First-principles data

[DFT (r2SCAN)] tetragonal AgGaS2, -0.8% equibiaxial strain in (100): atomic volume = 21.4 A^3/atom; vs experimental value: unstrained AgGaS2 (I-42d): volume = 21.15 Å³/atom (diffraction)